Experiment gives C18H10Cl2N2O4 (P21/c) a volume of 10.73 Å³/atom (300 K, diffraction). With r²SCAN+D3(BJ), we obtain for monoclinic C18H10Cl2N2O4 [P2_1/c] an atomic volume of 10.0 Å³/atom. With PBEsol, we obtain for monoclinic Ga2Al2In3P2As5 [Cm] an atomic volume of 24.2 Å³/atom. Calculations on trigonal In2PtCo2Pd [P3m1] with PBEsol yield an atomic volume of 15.0 Å³/atom. In experiments on CuRbC2 (P4/mmm), the volume is 24.47 Å³/atom (diffraction). Calculations on beta-CuRbC2 with r2SCAN yield an atomic volume of 24.9 Å³/atom. With SevenNet-l3i5 (machine-learned potential), we obtain for hexagonal Ni3CaSi2 [P6/mmm] an atomic volume of 14.0 Å³/atom. Calculations on Sr2AgHgBi2 [P3m1] (-1.5% biaxial strain in the (0001) plane) with MACE-MPA-0 (machine-learned potential) yield an atomic volume of 32.0 Å³/atom. Calculations on monoclinic Fe2HfYCGe2 [Cm] with r2SCAN yield an atomic volume of 14.8 Å³/atom. With PBEsol, we obtain for monoclinic Au2Ag3Pd5Mg2 [Cm] an atomic volume of 15.8 Å³/atom. With PET-OMAD-S (machine-learned potential), we obtain for tetragonal ordered In0.4Sc0.2Al0.4N [I-4m2] an atomic volume of 13.1 Å³/atom. Calculations on orthorhombic AlGa2As3 [Cmc2_1] (-1.5% uniaxial strain along [100]) with r2SCAN yield an atomic volume of 22.6 Å³/atom. Calculations on tetragonal In2CaSb [P4/mmm] with r2SCAN yield an atomic volume of 27.1 Å³/atom. Calculations on orthorhombic ordered Zr1.5Ti0.5VGe2 [Amm2] with r2SCAN yield an atomic volume of 17.1 Å³/atom. With PBEsol, we obtain for In2STe2 [Imm2] an atomic volume of 32.0 Å³/atom. Calculations on tetragonal Tl2AsBi [I-42d] (+1.2% biaxial strain in the (110) plane) with r2SCAN yield an atomic volume of 36.1 Å³/atom. With LDA, we obtain for cubic cesium hexafluorovanadate(V) [F-43m] an atomic volume of 17.8 Å³/atom. Experiment gives SrRuO3 (Pnma) a volume of 12.08 Å³/atom (diffraction). With r2SCAN, we obtain for tetragonal monostrontium ruthenate [I4/mcm] an atomic volume of 12.2 Å³/atom. With PET-OMat-S (machine-learned potential), we obtain for hexagonal ordered CaZnGe0.5Sn0.5 [P-6m2] an atomic volume of 23.4 Å³/atom. Experimentally, TiN (Fm-3m) has a volume of 9.51 Å³/atom (diffraction). With r2SCAN, we obtain for hexagonal titanium mononitride [P6_3/mmc] an atomic volume of 9.9 Å³/atom. Experiment gives GeS2 (I-42d) at ambient pressure a volume of 22.88 Å³/atom (diffraction). Calculations on tetragonal germanium(IV) sulfide [P4_2/nmc] (at 3 GPa) with PET-MAD-S 1.6+D3(BJ) (machine-learned potential) yield an atomic volume of 20.5 Å³/atom. With r2SCAN, we obtain for HfZr2VN4 [Cm] an atomic volume of 11.3 Å³/atom. Calculations on NbRu2Al3 [P4/mmm] with PBEsol yield an atomic volume of 14.3 Å³/atom. Calculations on NdCu2BiO2Se2 [P4mm] with MACE-MPA-0 (machine-learned potential) yield an atomic volume of 17.9 Å³/atom. Experiment gives Sn (Fd-3m) a volume of 34.19 Å³/atom (diffraction). Calculations on gray tin (elemental tin) with PET-OMat-S (machine-learned potential) yield an atomic volume of 36.8 Å³/atom. With PBEsol, we obtain for Cd2Zn4S5Te [P3] (-3% biaxial strain in the (0001) plane) an atomic volume of 21.4 Å³/atom. Experiment gives Sr2TiO4 (I4/mmm) a volume of 13.58 Å³/atom (diffraction). Calculations on Ruddlesden-Popper distrontium titanate with TM yield an atomic volume of 13.7 Å³/atom. Calculations on orthorhombic InAu [Pnma] (+2.4% uniaxial strain along [100]) with r²SCAN+SOC yield an atomic volume of 21.1 Å³/atom. With LDA, we obtain for monoclinic PbCdMg3SeTe4 [Cm] an atomic volume of 34.0 Å³/atom. Calculations on rhombohedral Al2Ga3In2P7 [R3m] (-0.75% uniaxial strain along [1-100]) with r2SCAN yield an atomic volume of 21.7 Å³/atom. Calculations on La4SbP2Se [P2/m] with LDA yield an atomic volume of 28.1 Å³/atom. With PBEsol, we obtain for Fe4IrPdGe2 [P-4m2] an atomic volume of 12.6 Å³/atom. Calculations on tetragonal RuCaBa2Se6 [I4/m] (-2.4% biaxial strain in the (001) plane) with SevenNet-0 (machine-learned potential) yield an atomic volume of 27.4 Å³/atom. Calculations on PdRu5Ge3 [Amm2] with PBEsol yield an atomic volume of 14.2 Å³/atom.